How well do first-principles methods describe Li13P4N10Br3 (Fm-3m)?

Volume
- lab: 11.70 Å³/atom (298 K, diffraction)
- calculated, DFT-r2SCAN: 11.41 Å³/atom
- calculated, DFT-HSE06: 11.37 Å³/atom